Computed values

WBiO4 [Pnc2] by PET-OMAD-S (machine-learned potential) (remark: doubtful: it relaxed to a cell whose proportions differ from the given one's by over 8%) → average volume per atom 13 A^3/atom
hexagonal Zn₅Si [P6̄2m] by PBEsol → average volume per atom 15 A^3/atom
orthorhombic Ru₂PdPtO₈ [Immm] by r²SCAN → average volume per atom 11 A^3/atom
tetragonal HfAlC₂ [P4/mmm] by PBEsol → average volume per atom 11 A^3/atom
tetragonal InGaAl₂N₄ [P4̄2m], biaxially strained by -1% in the (001) plane by PBEsol+D3(BJ) → average volume per atom 12 A^3/atom
orthorhombic Zr₂PtAl₃ [Cmmm] by LDA → average volume per atom 17 A^3/atom
chalcopyrite AgTlSe2 [I-42d], -2.25% biaxial strain in the (100) plane by r²SCAN → average volume per atom 29 A^3/atom; vs lab value: unstrained AgTlSe2 (P-31m): volume = 28.01 Å³/atom (diffraction)
L12 TiIr₃ [Pm3̄m], external pressure of 20 GPa by HSE06 → average volume per atom 13 A^3/atom; vs lab value: TiIr3 (Pm-3m) at ambient pressure: volume = 14.21 Å³/atom (diffraction)
rhombohedral Sb₂S₂Se [R3̄m], external pressure of 3 GPa by r2SCAN+D3(BJ) → average volume per atom 24 A^3/atom
monoclinic Sr₄AsSbBr₂ [P2/m] by vdW-DF3-opt1 → average volume per atom 34 A^3/atom
L12 TiRh₃, uniaxial [111] strain of +1.5% by BLYP → average volume per atom 15 A^3/atom; vs lab value: unstrained TiRh3 (Pm-3m): volume = 13.96 Å³/atom (diffraction)
cubic ZrTiW₄ [F4̄3m] by PET-OMAD-S (machine-learned potential) → average volume per atom 18 A^3/atom
hexagonal diamond Si [P6₃/mmc], biaxially strained by +2% in the (112̄0) plane by r²SCAN → average volume per atom 21 A^3/atom; vs lab value: unstrained Si (Fd-3m): volume = 20.02 Å³/atom (diffraction)
orthorhombic Ba₄BiTaO₈ [Cmmm] by r2SCAN+D3(BJ) → average volume per atom 18 A^3/atom
tetragonal Ti₂NiAl₈ [P4/mmm] by EAM (force field) → average volume per atom 17 A^3/atom
orthorhombic Hf₂RuN₃ [Immm] by r2SCAN+rVV10 → average volume per atom 11 A^3/atom